Simulation summary

Within MVS, chalcopyrite ZnSiN2 (at a pressure of 5 GPa) is found to have a calculated VBM–CBM gap of 3.88 eV.
Within GGA-PBEsol, Pt2Ta [Cmcm] (remark: without LO-TO splitting) is found to have a highest Γ-point phonon frequency of 180 cm^-1.
BiPtLaO6 [P312] was studied in HSE, where its calculated smallest direct gap equals 3.445 eV and its orientationally averaged effective hole mass (harmonic average) equals 2.022 m0.
Within r2SCAN+D3(BJ), F [R-3m] (at a pressure of 6 GPa) (remark: without LO-TO splitting) is found to have a highest Γ-point phonon frequency of 1037 cm^-1.
Within GW (G0W0 from PBEsol), Al3InPAs3 [Pmm2] (at a pressure of 4 GPa) is found to have a calculated VBM–CBM gap of 1.71 eV.
CuAgMg [P4/nmm] was studied in PET-MAD-S 1.6 (machine-learned potential), where its ΔEf equals -0.08 eV/atom.
NiPd5 [P4/mmm] was studied in r2SCAN+SOC, where its DOS near EF (about ±0.2 eV) equals 1.170 states/eV per atom, its maximum site-projected spin moment equals 1.040 μ_B and its largest absolute orbital contribution to an atom's magnetic moment equals 0.071 μ_B.
gamma′-Co3Ti (biaxially strained by +1.5% in the (001) plane) was studied in MACE-MPA-0 (machine-learned potential), where its mean atomic volume equals 11.7 Å³/atom. In the lab, unstrained Co3Ti (Pm-3m) shows a volume of 11.80 Å³/atom (diffraction).
ordered Si0.5Ge0.5 [P3m1] was studied in HSE, where its calculated smallest direct gap equals 1.334 eV.
EuMg2As2 [P-3m1] was studied in DFT-LDA, where its magnetic moment per atom equals 1.39 μB per atom.
Cd3ZnMg2O6 [P1] was studied in WC, where its mean atomic volume equals 14.0 Å³/atom.
Al2GaPAs2 [P3m1] was studied in HSE, where its calculated smallest direct gap equals 2.321 eV.
HgPdHf4 [P4/mmm] was studied in r²SCAN, where its crystal density equals 13.85 g/cm3, its average distance from each atom to its closest neighbor equals 2.969 Å, its unit-cell edge length a equals 3.259 Å and its mean distance between the Hf site and its first-shell neighbors equals 3.170 Å.
PtAg [Fddd] was studied in HSE, where its DOS near EF (about ±0.4 eV) equals 0.497 states/eV per atom and its max. Γ phonon freq. (computed cell) equals 190.0 cm^-1.
Within DFT-LDA, ZnPdRhCd [F-43m] (in the MgRhPdZn lattice) is found to have a DOS near EF (about ±0.2 eV) of 0.203 states/eV per atom and an average vF of 8.429 10⁵ m/s.
Within HSE, CaZr2TeO8 [Cmmm] (-3% biaxial strain in the (001) plane) is found to have a calculated VBM–CBM gap of 4.46 eV.
Ga2Au2CaSr [P-3m1] (under uniaxial strain of -0.75% in the [1-100] direction) was studied in r²SCAN (remark: without LO-TO splitting), where its highest Γ-point phonon frequency equals 207 cm^-1.
Within AM05, BiPd4Mn4Sb3 [P-43m] is found to have a magnetic moment per atom of 1.35 μB per atom.
Li2RbCsSe2 [P4mm] (in the CsKLi2Se2 lattice) was studied in GGA-PBEsol, where its average distance from each atom to its closest neighbor equals 2.906 Å and its ⟨dNN⟩ (Rb site, 9-fold coordination) equals 3.467 Å.
Within HSE, NiV2Si2 [Immm] (in the Nb2NiSi2 lattice) is found to have a softest optical mode frequency at q = 0 (negative if unstable) of 14.49 cm^-1.
Ga2AgCaGe [I4mm] was studied in HSE12, where its calculated VBM–CBM gap equals 0.00 eV.
Within r2SCAN+SOC, Ru5TaSi4 [P4/mmm] (biaxially strained by +1.5% in the (110) plane) is found to have a calculated VBM–CBM gap of 0.00 eV.
Within r²SCAN, WTiN2 [Pmmn] is found to have a mean atomic volume of 9.7 Å³/atom.
Within r²SCAN, Al2O3 [Pnma] (remark: doubtful: the cells may differ in a second way, such as a distortion that only some of them made, so their differences needn't come from the stated change) is found to have a total (electronic + ionic) dielectric constant of 6.4. Measurements on Al2O3 (R-3c) find a static permittivity of 9.7 (96% alumina ceramic).
rhombohedral double perovskite TaBiBa2O6 (biaxially strained by -2% in the (10-10) plane) was studied in GGA-PBEsol, where its total (electronic + ionic) dielectric constant equals 63.2.
InBiSb2S6 [R3m] was studied in rVV10 (remark: without LO-TO splitting), where its highest Γ-point phonon frequency equals 267 cm^-1.
face-centered cubic Pd (under uniaxial strain of +3.6% in the [110] direction) was studied in EAM (force field), where its mean atomic volume equals 14.8 Å³/atom. As measured, unstrained Pd (Fm-3m) has a volume of 14.71 Å³/atom (diffraction).
CrW2Se4Te2 [P3m1] was studied in HSEsol (remark: not the ground state; doubtful), where its calculated smallest direct gap equals 1.188 eV.
TaLiO3 [P-1] was studied in GGA-PBEsol, where its ΔEf equals -2.71 eV/atom. Experiment gives TaLiO3 (hexagonal, R3c) a formation enthalpy of -1419.2 kJ/mol (298 K).
Within HSE, GaAl3As2Bi2 [P3m1] (in the GaAl3As2Sb2 lattice) is found to have a DOS near EF (about ±0.2 eV) of 0.021 states/eV per atom.
Within r²SCAN, Cd4SSe2Te [P-4m2] is found to have a single-crystal elastic constant C13 of 44.88 GPa, a single-crystal elastic constant C33 of 59.20 GPa, a single-crystal elastic constant C44 of 21.61 GPa, a Poisson's ratio (Hill) of 0.364, an aggregate compressional wave velocity VP of 3.629 km s⁻¹ and a transverse sound velocity vt of the polycrystalline aggregate of 1.678 km s⁻¹.
InScO2 [P6_3/mmc] was studied in SCAN, where its calculated VBM–CBM gap equals 0.24 eV.